Simulation summary

1. Zn2HgTe3 (I-4m2): DFT (PBEsol) volume 30.0 Å³ per atom
2. WFe (Cmmm, #65), +1% axial strain in the [001] direction: revPBE net moment 0.00 μB per atom
3. PbSe, sheet, on the lattice of SnSe: DFT (PBEsol) electron affinity 3.14 eV
4. BaHfO2S (P4/mmm, #123): DFT (PBEsol) energy of formation -2.75 eV per atom
5. LaYAl2O6 (I-42m), at 1.5 GPa: DFT (PBE) volume 10.7 Å³ per atom
6. Hf4S4SeTe3 (R3m, #160): PET-MAD-S 1.6 (machine-learned potential) lowest optical phonon at the zone centre (negative if imaginary) 52.84 cm⁻¹
7. B27 FeB: DFT (PBE) density of states within about 0.2 eV of the Fermi level 0.796 states/eV per atom, spin polarisation near the Fermi level -69.89 %, largest spin moment on one atom 1.258 μB [expt.: ordered moment 1.1 μB (for Fe, 4 K, magnetisation)]
8. W4Mo2Ir3Ag3 (Pm, #6), biaxially strained by -2% in the (001) plane: DFT (r2SCAN) volume 15.1 Å³ per atom
9. ZnC2Se2 (Pc): DFT-LDA volume 14.8 Å³ per atom
10. Mg2CdZn2O5 (R3m, #160), biaxially strained by +1.5% in the (10-10) plane: DFT (PBE) volume 13.3 Å³ per atom
11. Hg2AsCl (P3m1): DFT (PBE) (remark: doubtful) mean Fermi velocity 3.103 10⁵ m/s
12. TiCoGa5 (P4/mmm, #123), +2% axial strain in the [001] direction: DFT (PBE) mean transverse strain -0.599 %
13. MnFe2Ge (R-3m), +3% biaxial strain in the (0001) plane, other dimensions held: DFT (PBE) (remark: doubtful) density of states within about 0.4 eV of the Fermi level 0.852 states/eV per atom, largest spin moment on one atom 2.633 μB, energy relative to the unstrained cell 30.74 meV/atom, mean in-plane stress, positive in tension 13.06 GPa
14. 2H-ScCuO2 (P63/mmc), -1.6% biaxial strain in the (0001) plane: DFT (PBE) volume 12.8 Å³ per atom [expt.: unstrained ScCuO2 (P63/mmc): volume 12.77 Å³/atom (50 K, diffraction)]
15. InGaAl2O6 (Cm, #8), biaxially strained by +3% in the (100) plane: DFT (PBEsol) volume 11.2 Å³ per atom
16. TlBiSe2 (R-3m), +2.4% biaxial strain in the (0001) plane, other dimensions held: PET-OMAD-S (machine-learned potential) energy relative to the unstrained cell 8.711 meV/atom, mean in-plane stress, positive in tension 1.919 GPa
17. Ga4AlP5 (Imm2, #44): DFT (PBE) calculated smallest direct gap 1.766 eV
18. Au5Cu3Sn8 (C2/m, #12): DFT (PBE) volume 22.1 Å³ per atom
19. Ti4MoN5 (R-3m, #166): DFT (PBEsol) volume 9.4 Å³ per atom
20. NiCuAl2 (Cmmm, #65): DFT (PBE) density of states within about 0.4 eV of the Fermi level 0.320 states/eV per atom
21. Pr3AlC (Pm-3m): DFT (PBE) lattice constant a 4.985 Å, density 6.188 g/cm³, mean distance to the nearest neighbour 2.699 Å
22. Sn3Pb3Si2 (Pmm2, #25): DFT (PBEsol) energy of formation 0.26 eV per atom
23. Mn3S2Se (I-4m2, #119), biaxially strained by -1.2% in the (001) plane: PET-OMat-S (machine-learned potential) (remark: not the ground state) energy relative to the unstrained cell 1.055 meV/atom, mean in-plane stress, positive in tension -0.613 GPa
24. SnGe4SeTe4 (R3m, #160): rev-vdW-DF2 lattice constant a 4.218 Å, lattice constant c 53.69 Å, density 6.013 g/cm³, mean distance to the nearest neighbour 2.859 Å
25. Hf2ZrS6 (Immm): WC (remark: doubtful: it includes the strain energy of another functional's geometry) energy of formation -1.39 eV per atom
26. Mo4GaSe8 (F-43m, #216): PET-OMat-S (machine-learned potential) volume 20.9 Å³ per atom [expt.: volume 20.28 Å³/atom (300 K, diffraction)]
27. AuBr, sheet, +1.5% in-plane uniaxial strain perpendicular to the shortest lattice vector: TPSS calculated band gap 2.13 eV
28. HgRuP2 (R3m, #160), under 1.5 GPa pressure: revPBE calculated band gap 0.00 eV
29. ScCu6Al6 (Immm, #71): PET-OMAD-S (machine-learned potential) volume 13.7 Å³ per atom
30. SnGe3Si2N8 (Pm, #6), +0.8% axial strain in the [010] direction: DFT (PBEsol) mean electron mass 0.30 electron masses
31. rhombohedral BaTiO3, under 5 GPa pressure: DFT (PBE) static permittivity 50.4 [expt.: BaTiO3 (trigonal perovskite, R3m) at ambient pressure: static permittivity 500 (173 to 203 K, approximate, below 100 MHz)]
32. PbRuO4 (Cmmm, #65): DFT (PBE) energy of formation -0.85 eV per atom